formula & symmetry & method & cell volume per atom [Å³/atom] & lab value \\
\hline
Sr2Au3Ga & Pmm2 & HSE12s & 26 & - \\
NiTiHf & Pnma & r2SCAN+rVV10 & 16 & - \\
Ni$_{5}$Nb$_{3}$Sb$_{5}$ & C2 & PBEsol & 19 & - \\
ZnBr$_{2}$ & I$\bar{4}$2d & PBEsol & 29 & ZnBr2 (I41/acd): volume = 29.42 Å³/atom (diffraction) \\